| compound | space group | system | measured | method | volume [Å³/atom] |
|---|---|---|---|---|---|
| AlYAu2 | Fm-3m | - | - | OFR2 | 19 |
| GaNb<sub>4</sub>C<sub>2</sub>P | P-6m2, #187 | under 1.5 GPa pressure | - | PBEsol | 14 |
| WNb<sub>2</sub>Hf<sub>2</sub>C<sub>5</sub> | R3m, #160 | under 3 GPa pressure | - | r²SCAN | 11 |
| PdSe<sub>2</sub> | P6<sub>3</sub>/mmc, #194 | - | PdSe2 (Pbca): volume 21.20 Å³/atom (diffraction) | vdW-DF2 | 24 |
| Ga<sub>5</sub>CoLa<sub>3</sub> | P-62m, #189 | - | - | PBEsol | 21 |
| CS<sub>2</sub> | P4<sub>2</sub>/mnm, #136 | under 4 GPa pressure | - | LDA | 18 |
| FeCuSi | Cmcm | - | - | HSE06 | 12 |
| SnHf<sub>2</sub> | I4/mmm, #139 | - | - | MACE-MPA-0 (machine-learned potential) | 22 |
| Yb<sub>2</sub>O<sub>2</sub>Te | P-3m1, #164 | under 3 GPa pressure | - | LAK | 18 |
| Y3RhPd2Ga3 | P-62m | - | - | PBEsol | 19 |
| Hf5ZrO3 | R3 | - | - | LDA | 15 |
| V<sub>4</sub>WNb<sub>5</sub> | P4/mmm, #123 | - | - | PET-OMat-S (machine-learned potential) | 16 |
| Ni<sub>4</sub>Pd<sub>3</sub>Fe | Immm, #71 | - | - | EAM (force field) | 13 |
| TiB<sub>12</sub> | Fm-3m, #225 | - | - | LAK | 8 |
| Sn<sub>5</sub>Se<sub>6</sub> | R-3m, #166 | - | - | vdW-DF2 | 31 |
| CdZnMg<sub>4</sub>O<sub>6</sub> | C2, #5 | - | - | r²SCAN | 10 |